Simulation summary

1. MgCdSeS in Pca2₁, No. 29, ion: Mn2+, site: Cd: a hybrid's calculation of manganese's light (HSE06 ΔSCF on r2SCAN+U's structure, scaled to measurement) emission energy Eem of Mn²⁺ 2.205 eV
2. (0001) ScZr₄Se₈ surface in R-3m, No. 166: DFT-r2SCAN adsorption energy E_ads of H at the r2SCAN level -0.17 eV, adsorption energy E_ads of N at the r2SCAN level 0.17 eV, r2SCAN adsorption energy of H relative to that of N -0.339 eV
3. orthorhombic zinc silicon nitride: an optimally tuned hybrid (PBE-based) short-range HFX fraction αSR (tuned) 26.0 %, ⟨r²⟩ − ⟨r⟩² of the Wannier function used for tuning 1.36 Å²
4. Pr₃SbO₇ in Cmcm, No. 63: DFT-HSE06 mass per unit volume 6.76 g/cm3, decomposition energy (negative if stable) -58 meV per atom
5. (001) Ti₃Re₂Ga surface in P4/mmm, No. 123: RPBE (remark: on the Ti side of (001), with the saddle 0.29 eV below the gas) RPBE activation energy for H₂O dissociation from the gas phase 0.00 eV
6. SiSeS in P2₁/c, No. 14: r2SCAN+rVV10 static relative permittivity εr screening a point charge 5.9
7. MgTe2O5 in Pbcn: HSEsol atomic volume 14 Å^3/atom; vs lab value: volume = 14.44 Å³/atom (295 K, diffraction)
8. K₁₆ZrSi₇Se₈S₁₆ in Cm, No. 8: r2SCAN+rVV10 atomic volume 28 Å^3/atom
9. Ru₃Ge in P4/mmm, No. 123: DFT-PBEsol total magnetic moment per atom 0.0 Bohr magnetons per atom
10. scheelite SrWO4 in I41/a: DFT-r2SCAN total magnetic moment per atom 0.0 Bohr magnetons per atom
11. Ta₃Nb₁₃ in Amm2, No. 38: DFT-r2SCAN shear modulus of elasticity 28 GPa, modulus of elasticity 79 GPa
12. ZnBeSi2N4 in I-4, interstitial Ag: a hydrogen-like model (on r2SCAN's band mass) (remark: a hydrogen-like estimate) donor transition level below the conduction band minimum 0.07 eV
13. Ho6P5 in C2/m, (131) surface: DFT-r2SCAN (remark: on (131), next to Ho) r2SCAN NH₃* dissociation barrier 0.89 eV, r2SCAN final-state (FS) energy of NH₃ split into neighbouring adsorbates -2.29 eV, r²SCAN transition state energy for dissociative chemisorption of NH₃ -0.14 eV
14. (01-18) Lu₂MgNi₉ surface in R3m, No. 160: DFT-r2SCAN γ_surf 2.0 J m-2
15. Mg₂CdSeS₂ in Cmc2₁, No. 36: G₀W₀@r2SCAN (with r2SCAN's spin-orbit coupling added) calculated minimum direct band gap (G0W0+SOC) 4.07 eV, calculated ΔEg (direct minus fundamental, SOC-corrected G0W0) 0.00 eV
16. (11-1) ZrTi₇O₁₆ surface in P1, No. 1: DFT-r2SCAN γ_surf 1.1 J m-2
17. Zr3Fe4Si4 in Immm: r2SCAN+rVV10 formation energy from the elements -0.6 eV per atom
18. La3AuO in Pnma: DFT-r2SCAN mass per unit volume 8.19 g/cm3, decomposition energy (negative if stable) 17 meV per atom, atomisation energy per atom 5.20 eV per atom, electronic DOS g(EF) 0.60 per eV per atom
19. Ru36O in P-3m1, no spin: DFT-r2SCAN formation energy from the elements 0.0 eV per atom
20. NbNiOs in Cmcm, No. 63: r2SCAN+rVV10 mass per unit volume 13.33 g/cm3, decomposition energy (negative if stable) 138 meV per atom, atomisation energy per atom 6.92 eV per atom, electronic DOS g(EF) 1.02 per eV per atom
21. Sr₃Zr₂O₇ in Ccce, No. 68: DFT-r2SCAN atomic volume 15 Å^3/atom
22. (20-21) MnRhAs surface in P-62m, No. 189: DFT-r2SCAN γ_surf 1.2 J m-2
23. (101) Nb₂B₃ surface in Cmcm, No. 63: DFT-r2SCAN γ_surf 2.7 J m-2
24. Ba₄Sn₁₁OsO₁₆ in P1, No. 1: HSEsol calculated band gap 1.4 eV